DFT results

hybrid DFT (HSE06) run on monoclinic BaZrSi2O7 (space group P21/c), (100) surface, top layer O, then O and Si, from the bulk band edges finished: ionization energy = 8.07 eV
hybrid DFT (HSE06) run on monoclinic Sr2InTaO6 (space group C2/m), (11-1) surface, top layer Sr0.5O0.5 (out of Sr2O2), then O, from the bulk band edges finished: ionization energy = 6.04 eV
r2SCAN+rVV10 run on monoclinic AgBSe2 (space group C2/c), (010) surface, top layer 2 Se, then Ag, from the bulk band edges finished: ionization energy = 5.32 eV
hybrid DFT (HSE06) run on monoclinic LuRu3O9 (space group P21/m), (010) surface, top layer 0.5 O (out of LuO3), then 2 O, from the bulk band edges finished: ionization energy = 6.87 eV
DFT (r2SCAN) run on CuAu-type In0.5Ga0.5P, (100) surface, top layer InP, then GaP, from the bulk band edges finished: ionization energy = 5.19 eV
hybrid DFT (HSE06) run on Sr3Ga2P4 (space group C2/c), (110) surface, ending in GaP over Sr, from the bulk band edges finished: ionization energy = 3.92 eV
DFT (r2SCAN) run on Ba5Si8O21 (space group C2/c), (100) surface, ending in O over Ba, from the bulk band edges finished: ionization energy = 6.47 eV
DFT (r2SCAN) run on trigonal LaMgCuP2 (space group P3m1), (11-20) surface, top layer LaMgCuP2, then LaMgCuP2, from the bulk band edges finished: ionization energy = 3.75 eV
hybrid DFT (HSE06) run on tetragonal Ca3BN3 (space group P4/mmm), (210) surface, top layer a half-occupied layer of Ca2N, then CaBN2, from the bulk band edges finished: ionization energy = 2.51 eV
r2SCAN+rVV10 run on monoclinic ZnSnSbP (space group Cc), (110) surface, top layer a half-occupied layer of Sb, then Zn, from the bulk band edges finished: ionization energy = 4.60 eV
hybrid DFT (HSE06) run on monoclinic MgP2O6 (space group C2/c), (100) surface, top layer 2 O, then P and O, from the bulk band edges finished: ionization energy = 12.18 eV
hybrid DFT (HSE06) run on orthorhombic Sb2Se3 (space group Pnma), (201) surface, top layer Se, then Sb, from the bulk band edges finished: ionization energy = 5.49 eV; vs expt.: Sb2Se3 (orthorhombic, Pbnm setting, Pnma): ionisation energy 5.13 eV ((100) face, XPS valence band edge and secondary electron cut-off)
r2SCAN+rVV10 run on AgInSeS (space group Cc), (110) surface, ending in Ag over Se, from the bulk band edges finished: ionization energy = 5.72 eV
r2SCAN+U run on monoclinic Ca6Ni5O15 (space group P21), (010) surface, top layer Ca2O, then CaO, from the bulk band edges finished: ionization energy = 4.31 eV
DFT (r2SCAN) run on α-UOF4, (10-10) surface, top layer O, then a half-occupied layer of F and U, from the bulk band edges finished: ionization energy = 9.41 eV
hybrid DFT (HSE06) run on orthorhombic IO2F (space group P212121), (001) surface, top layer O, then F, from the bulk band edges finished: ionization energy = 9.84 eV